We ran DFT-HSE06 on ordered In2Se1.5S1.5 (space group I4_1md, No. 109) and found that its calculated bandgap energy is 1.28 eV.
We ran r2SCAN+rVV10 on FeInTeO6 (space group P321, No. 150) and found that its density is 6.33 g/cm3, its ΔE vs. competing phases is -3 meV per atom and its E_coh per atom is 4.59 eV atom⁻¹.
When TaSbO4 (space group Pnna, No. 52) is calculated with DFT-r2SCAN, the density is 7.42 g/cm3, the ΔE vs. competing phases is -34 meV per atom and the E_coh per atom is 6.07 eV atom⁻¹. In the lab, TaSbO4 (stibiotantalite, Pna21) shows a density of 7.5 g/cm³.
When palladium disulfide (space group P2_1/c, No. 14) is calculated with HSE06 with spin-orbit coupling, the calculated bandgap energy is 1.49 eV. In experiments on PdS2 (Pbca), the band gap is 0.7 eV.
We ran DFT-r2SCAN on Ni11Ir24In (space group Pmmm, No. 47) (remark: the magnetic order is undecided) and found that its net magnetization is 0.04 μ_B/atom.
We ran r2SCAN+rVV10 on Hg3Zn5Sn8P16 (space group C2, No. 5) and found that its E_f is -0.17 eV atom⁻¹.
When V4Si9 (space group C222, No. 21) is calculated with DFT-r2SCAN (remark: the magnetic order is undecided), the net magnetization is 0.05 μ_B/atom.
When HgInGaSnP4 (space group I-4, No. 82) is calculated with r2SCAN+rVV10, the E_f is -0.21 eV atom⁻¹.
When Li4CaO (space group I4/mmm) is calculated with DFT-r2SCAN, the calculated bandgap energy is 0.00 eV.
We ran DFT-r2SCAN on TaW4Pt7 (space group C2) and found that its net magnetization is 0.00 μ_B/atom.
When Hf3Te2 (space group I4/mmm, No. 139) is calculated with r2SCAN+rVV10, the volume is 24.8 Å³/atom.
When LuSc2Ge3 (space group Cmcm, No. 63) is calculated with DFT-r2SCAN, the bulk modulus B is 95 GPa.
When Sr7Si21N32 (space group Pm) is calculated with DFT-r2SCAN, the volume is 12.1 Å³/atom.
We ran DFT-HSE06 on SrCaMg4N4 (space group C2/m, No. 12) and found that its net magnetization is 0.00 μ_B/atom.
When In on Sn's site in Mg3HfSn4I18 (space group C2) is calculated with the study of a defect (r2SCAN+rVV10, against HSE06's band edges), the dopant E_form (mid-gap Fermi level) is 0.39 eV.
When copper indium diselenide (space group Pmc2_1, No. 26) is calculated with r2SCAN+rVV10, for its lowest face, the E_surf is 0.31 J/m² and the ionisation potential (IP) of the facet is 5.01 eV.
When PaFe4B (space group P6/mmm, No. 191) is calculated with DFT-r2SCAN, the E_f is -0.12 eV atom⁻¹.
When TmTa2Pt15Sn2 (space group R-3m) is calculated with DFT-r2SCAN, the density is 19.06 g/cm3, the ΔE vs. competing phases is 32 meV per atom and the Fermi-level density of states is 0.34 per eV per atom.
We ran DFT-r2SCAN on TiTaPt2 (space group P4/mmm, No. 123) (spin-restricted) and found that its E_f is -0.80 eV atom⁻¹.
We ran r2SCAN+rVV10 on Pt2Sn12Ta5Se22 (space group P1) (no spin) and found that its volume is 24.4 Å³/atom.
We ran r2SCAN+rVV10 on the (20-1) surface of SnSe2 (space group C2/m) and found that its specific surface energy is 0.18 J/m².
We ran DFT-r2SCAN on ScH2Br (space group Pca21) and found that its calculated bandgap energy is 1.86 eV.
We ran DFT-r2SCAN on τ-boride Ni21Sn2B6 and found that its shear modulus G is 87 GPa and its Young's modulus E is 232 GPa.
When Sr2Cu2CoO2S2 (space group I4/mmm, No. 139) is calculated with DFT-HSE06, the calculated E_g^dir is 2.64 eV.